Computed values

According to PET-MAD-S 1.6 (machine-learned potential), B5P4Sb in Imm2, #44 has an atomic volume of 13 Å³/atom.

At the PET-OMat-S (machine-learned potential) level, B2 TiRu in Pm-3m shows an atomic volume of 15 Å³/atom. As measured, it has a volume of 14.42 Å³/atom (diffraction).

At the r2SCAN meta-GGA level, cubic Laves phase HfCr2 shows an atomic volume of 14 Å³/atom.

At the PET-MAD-S 1.6+D3(BJ) (machine-learned potential) level, HfZrS4 in P-4m2, #115 shows an atomic volume of 21 Å³/atom.

According to SevenNet-l3i5 (machine-learned potential), Cs2AuF4 in I4/mmm, #139 has an atomic volume of 22 Å³/atom.

According to PET-OMat-S (machine-learned potential), Sc2Li2Sn in P4/mbm, #127 has an atomic volume of 20 Å³/atom.

According to MACE-MPA-0 (machine-learned potential), SrZnRuO4 in I4mm, #107 has an atomic volume of 13 Å³/atom.

At the EAM (force field) level, L12 Pt3Ni in Pm-3m, #221 shows an atomic volume of 14 Å³/atom.

At the MACE-MPA-0 (machine-learned potential) level, BaAl2SnO6 in R32, #155 shows an atomic volume of 12 Å³/atom.

At the PET-OMat-S (machine-learned potential) level, Ta3S4 in C2/m, #12 (+2% strain applied along the [100] axis) shows an atomic volume of 18 Å³/atom.

According to PET-MAD-S 1.6 (machine-learned potential), CsYCdN2 in P-4m2, #115 has an atomic volume of 25 Å³/atom.

At the DFT (PBE) level, RbFe2S3 in Cmcm, #63 shows an atomic volume of 23 Å³/atom. Experimentally, RbFe2S3 (Cmcm) has a volume of 23.52 Å³/atom (diffraction).